DFT results

[DFT-LDA] B2 TiRe: density of states within about 0.2 eV of the Fermi level = 0.747 states/eV per atom, mean Fermi velocity = 6.305 10⁵ m/s, Drude plasma energy (mean over directions) = 7.820 eV, resistivity times mean free path, ρλ (mean over directions) = 6.303 10⁻¹⁶ Ω m²
[OFR2] Hf3Rh6Zn2Ga (space group Immm) (remark: doubtful: it includes the strain energy of another functional's geometry): energy of mixing from HfRh2Zn and HfRh2Ga in the Fm-3m structure = -4.600 meV/atom
[r²SCAN] LaLuV2O8 (space group I-4m2, tetragonal), +0.5% biaxial strain in the (001) plane: static dielectric constant = 13
[HSE] In2Al3GaAs4P2 (space group Cm, monoclinic), at 1 GPa: calculated band gap = 1.5 eV
[GGA-PBEsol] LiZnP (space group F-43m, cubic): volume = 15 Å³/atom [measured: volume = 16.08 Å³/atom (diffraction)]
[HSE] Ru2Ni4AlGe5 (space group I4/mmm, tetragonal): volume = 13 Å³/atom
[GGA-PBEsol] In5GaP4Sb2 (space group C222), +1% uniaxial strain along [010] (remark: without LO-TO splitting): highest zone-center phonon = 320 cm-1
[r²SCAN] IrPTe (space group P2_13, cubic): density = 10.45 g/cm³, mean distance to the nearest neighbour = 2.451 Å, lattice constant a = 6.063 Å, mean distance from the P site to its 4 nearest neighbours = 2.443 Å
[r²SCAN] B7NP6 (space group I-4m2, tetragonal), -3.6% uniaxial strain along [001]: volume = 11 Å³/atom
[GGA-PBEsol] Li2ScMnSe4 (space group P2/m, monoclinic): formation energy = -1.1 eV/atom
[GGA-PBEsol] BaSrSn2N4 (space group I-4), +1% uniaxial strain along [110]: energy relative to the unstrained cell = 0.163 meV/atom, uniaxial stress, positive in tension = 0.310 GPa
[HSE06+D3] TeSe2 (space group C2, monoclinic): calculated smallest direct gap = 1.799 eV
[CHGNet 0.3.0+D3(BJ) (machine-learned potential)] InGa3P3As (space group R3m, rhombohedral), -1% biaxial strain in the (0001) plane: volume = 22 Å³/atom
[HSEsol] Hf2Zr2P (space group P-3m1, trigonal): lowest optical phonon at the zone centre (negative if imaginary) = 76.41 cm⁻¹
[r²SCAN] Ta3CN2 (space group Amm2, orthorhombic): lattice constant a = 2.921 Å, lattice constant b = 9.185 Å, lattice constant c = 5.196 Å, density = 13.88 g/cm³, mean distance to the nearest neighbour = 2.091 Å
[GGA-PBEsol] Si3Ge2Sn (space group I-4m2, tetragonal), -2.4% uniaxial strain along [001]: energy relative to the unstrained cell = 3.721 meV/atom, uniaxial stress, positive in tension = -2.019 GPa
[HSE] LiCd2GaTe4 (space group I-42m, tetragonal): density = 5.157 g/cm³, mean distance to the nearest neighbour = 2.704 Å, lattice constant a = 6.472 Å, lattice constant c = 12.48 Å, mean distance from the Li site to its 4 nearest neighbours = 2.783 Å
[HSE] VP4 (space group C2/c): lowest optical phonon at the zone centre (negative if imaginary) = 119.6 cm⁻¹
[HSE] YRuIrGa2 (space group I-4m2, tetragonal): elastic constant C33 = 195.7 GPa, elastic constant C44 = 9.87 GPa, Poisson's ratio (Hill average) = 0.385, longitudinal speed of sound in a polycrystal = 4.307 km/s, transverse speed of sound in a polycrystal = 1.863 km/s, elastic Debye temperature = 239.8 K
[GGA-PBEsol] BaYSe2F (space group P4/mmm, tetragonal): calculated band gap = 1.4 eV
[HSE] CuNbO3 (space group C2/m, monoclinic), -3% biaxial strain in the (100) plane: volume = 13 Å³/atom [measured: unstrained CuNbO3 (C2/m): volume = 13.54 Å³/atom (diffraction)]
[PET-OMat-S (machine-learned potential)] Heusler HfPd2Sn (remark: without LO-TO splitting): highest zone-center phonon = 138 cm-1
[optB88-vdW] SrAg2S2 (space group P-3m1): volume = 22 Å³/atom
[HSE] CdGa2O4 (space group P-42m, tetragonal): volume = 14 Å³/atom